When Ca1 Li1 Sb1 in P4/nmm (+1% biaxial strain in the (001) plane) is calculated with WC (remark: without LO-TO splitting), the highest optical phonon frequency at Γ is 393 1/cm.
We ran DFT (PBEsol) on Al1 As6 Ga3 In2 in P31m (+1.5% shear strain between [11-20] and [0001]) (remark: doubtful: the gap is so narrow that the bands may be crossed or inverted) and found that its calculated energy gap is 0.03 eV.
We ran MEAM (force field) on Pt3 V1 in Pm$\bar{3}$m and found that its volume per atom is 14.4 Å3/atom. Measurements on it find a volume of 14.49 Å³/atom (diffraction).
We ran PBE+U on Cr1 F7 Fe1 Sr1 in C2/c and found that its a is 9.367 Å, its b lattice parameter is 9.417 Å, its length of lattice vector c is 7.400 Å and its lattice angle β of the conventional cell is 125.8 deg.
When B2 In1 N3 in P$\bar{6}$m2 is calculated with SevenNet-0 (machine-learned potential) (remark: doubtful: it includes the strain energy of another functional's geometry), the E$_f$ is 0.13 eV per atom.
When TiO$_2$-II is calculated with DFT (PBE), the maximum first-shell Ti–neighbour separation r$_{max}$ is 2.125 Å.
When B2 NiMn in Pm-3m (-2% biaxial strain in the (001) plane) is calculated with DFT-LDA, the volume per atom is 11.4 Å3/atom. Experiment gives unstrained NiMn (Pm-3m) a volume of 13.23 Å³/atom (diffraction).
When S1 Ta1 Te1 in P$\bar{6}$m2 is calculated with DFT-LDA, the DOS near E$_F$ (about ±0.2 eV) is 1.082 states/eV per atom.